Crystal & Space group & Case & expt. & Method & Remark & Result \\
\hline
rhombohedral Ge3N8Si3 & No. 166 & antimony on the silicon site (Sb_Si), 1 in 6 & - & WC & doubtful: it includes the strain energy of another functional's geometry & energy of substitution 6.48 eV \\
(001) rock-salt NTi surface & - & 16.8 Å film & - & PET-MAD-S 1.6 (machine-learned potential) & - & surface energy σ 1.30 J m-2 \\
Ba3In2O5F2 & I4/mmm & Pb substituting for In, 1 in 4 & - & r2SCAN & doubtful & total spin moment per cell 0.375 μB; largest atomic spin magnetic moment 0.048 μB \\
(11-20) rhombohedral Al2NP surface & No. 166 & 9.4 Å film & - & PBEsol & - & work function 4.67 eV \\
ZrPtS2Se2 & Pm & sheet, 2 layers & - & rev-vdW-DF2 & doubtful & conduction band minimum below the vacuum level 5.61 eV \\
antifluorite Mg2Ge & Fm-3m & - & band gap = 0.74 eV (extrapolated to 0 K) & LDA & - & calculated energy gap 0.31 eV \\
trigonal Al2C2TiV3 & No. 156 & neutral aluminum antisite on the titanium site (Al_Ti), 32-atom cell & - & r2SCAN & - & density of states within about 0.4 eV of the Fermi energy 0.474 states/eV per atom \\
(001) alpha-cristobalite O2Si surface & No. 92 & 7.1 Å film & bulk O2Si (P42/mnm): optical gap = 8.75 eV (single crystal, 290 K, optical absorption threshold) & HSE06@PBE & - & calculated minimum direct band gap 5.371 eV \\
hexagonal N2NbTa & No. 187 & neutral vacant nitrogen site (Va_N), 36-atom cell, from the pure elements & - & PBE & doubtful: it includes the strain energy of another functional's geometry & formation enthalpy 2.66 eV \\
monoclinic GeN4Si2 & No. 11 & oxygen on the nitrogen site (O_N) (site 2 of 4), 1 in 16 & - & PBEsol & - & calculated largest Eg near the Fermi energy 1.951 eV; calculated highest occupied to lowest unoccupied eigenvalue gap 0.172 eV \\
trigonal STeTi & No. 156 & 2D sheet, 2 layers & - & PBE+D3(BJ) & - & average nearest-neighbor distance 2.523 Å; distance between the outermost atomic planes 9.303 Å; mean spacing of neighbouring layers 6.136 Å \\
MnZnSe2 & P3m1 & (11-20) surface, 8.1 Å film & - & PBEsol & - & net spin moment 1.25 μ_B/atom \\
trigonal Mg2Pb & No. 164 & neutral magnesium antisite on the lead site (Mg_Pb), 27-atom cell, Mg-rich & - & PBEsol & doubtful & formation enthalpy 0.08 eV \\
ZrSn2S6 & C2/m & sheet, 1 layer & - & rev-vdW-DF2 & - & conduction band minimum below the vacuum level 5.88 eV \\
hexagonal LaRu3SbSi & No. 187 & - & - & PBEsol & - & lattice parameter a 5.745 Å; c-axis lattice parameter 3.796 Å; ρ 9.058 g/cm³; average nearest-neighbor distance 2.621 Å; smallest interatomic separation 2.454 Å \\
MgZnO2 & P3m1 & (11-20) surface, 4.9 Å film & - & r2SCAN & - & conduction band minimum below the vacuum level 3.13 eV \\
orthorhombic O4SiSn & No. 31 & - & - & PBE & - & formation energy from the elements -1.99 eV atom⁻¹ \\
(11-20) rhombohedral AlAsInSb surface & No. 160 & 4.3 Å film & - & HSEsol & - & calculated energy gap 2.08 eV \\
W3S4Se2 & Cm & - & - & RPBE & - & calculated energy gap 0.95 eV \\
(001) diamond cubic Si surface & No. 227 & 20.5 Å film, hydrogen-capped & - & AM05 & - & conduction band minimum below the vacuum level 3.95 eV \\
monoclinic C5Si4Sn & No. 8 & neutral vacant silicon site (Va_Si) (site 3 of 4), 30-atom cell & - & r2SCAN & - & largest atomic spin magnetic moment 0.362 μB \\
tetragonal Ba2NbO6Ru & No. 123 & nitrogen on the oxygen site (N_O) (next to 2 Nb), 16.7% N & - & PBE & - & spin polarization near the Fermi level -13.22 % \\
(11-20) trigonal AsB2Sb surface & No. 156 & 3.6 Å film & - & HSEsol & - & conduction band minimum below the vacuum level 4.11 eV \\
monoclinic HfO4Ti & No. 12 & - & HfO4Ti (orthorhombic alpha-PbO2 type, disordered, Pbcn): formation enthalpy = -2034 kJ/mol (powder, 298 K, oxide-melt solution calorimetry with tabulated oxide enthalpies) & WC & doubtful: it includes the strain energy of another functional's geometry & formation energy from the elements -3.43 eV atom⁻¹ \\
B2 CuY & - & - & - & PBE & - & density of states within about 0.4 eV of the Fermi energy 0.702 states/eV per atom \\
fluorite-type PtAl2 & Fm-3m & neutral C interstitial, 24-atom cell & - & PBEsol & - & displacement d_max of the most displaced host atom 0.991 Å \\
(100) orthorhombic CMo2Si surface & No. 31 & 6.0 Å film & - & PBEsol & - & surface energy σ 2.87 J m-2 \\
(100) perovskite NaO3Sb surface & - & 11.0 Å film & - & LDA & doubtful: it includes the strain energy of another functional's geometry & surface energy σ 1.49 J m-2 \\
(001) rock-salt NY surface & - & 14.6 Å film & - & LDA & - & ionization potential (IP) 3.54 eV \\
(001) monoclinic As2BaNi2 surface & No. 12 & 7.8 Å film & - & PBEsol & - & surface energy σ 0.73 J m-2 \\
CdI2-type PtSe2 & - & 2D sheet, 3 layers & - & rev-vdW-DF2 & - & cleaving energy 0.42 J m-2 \\
trigonal Mo2S3Se & No. 156 & neutral fluorine in an interstitial position (F_i), 24-atom cell & Mo2S3Se (alloy, P63/mmc): optical gap = 1.79 eV (1 layer, photoluminescence) & GFN1-xTB (tight binding) & doubtful: it relaxed to a cell whose proportions differ from the given one's by over 8% & calculated largest Eg near the Fermi energy 0.909 eV; calculated highest occupied to lowest unoccupied eigenvalue gap 0.000 eV \\